Simulation summary

crystal & space group & case & functional & calculated band gap [eV] & expt. \\
\hline
PdCo₂ & P6̄2m, no. 189 & - & DFT-HSE06 & 0.00 & - \\
VTiC & R3m, no. 160 & - & PBEsol+DMFT & 0.00 & - \\
CuO₂Br & R3̄m, no. 166 & (112̄0) surface plane, d_slab = 9.4 Å & HISS & 0.00 & - \\
MgNi2Al & Fm-3m & - & HISS & 0.00 & - \\
GaIn₄P₄As & Imm2, no. 44 & (100) surface plane, d_slab = 8.2 Å & HSEsol & 1.75 & - \\
AlGa₃Co₄ & P4/mmm, no. 123 & (110) surface plane, d_slab = 6.0 Å & DFT-HSE06 & 0.00 & - \\
MnCo4Ni4 & - & (100) film, about 11 Å thick (on the ordered crystal's own axes), with Fe for the outermost Ni & HSEsol & 0.00 & - \\
BaIn2O4 & P21/m & - & evGW0@PBEsol & 3.67 & BaIn2O4 (monoclinic, P21/c): band gap = 2.8 eV (powder, diffuse reflectance) \\
AlIn₄P₂Sb₃ & Imm2, no. 44 & - & DFT (LDA) & 0.00 & - \\
MoRbBr₆ & R3̄m, no. 166 & - & DFT-r2SCAN & 0.16 & - \\
AgCsTeS₃ & P2₁/c, no. 14 & (001) surface plane, d_slab = 12.2 Å & HISS+SOC & 0.53 & bulk AgCsTeS3 (β-KAgTeS3 type): band gap = 2.4 eV \\
Ru₂VNb & P4/mmm, no. 123 & - & HISS & 0.00 & - \\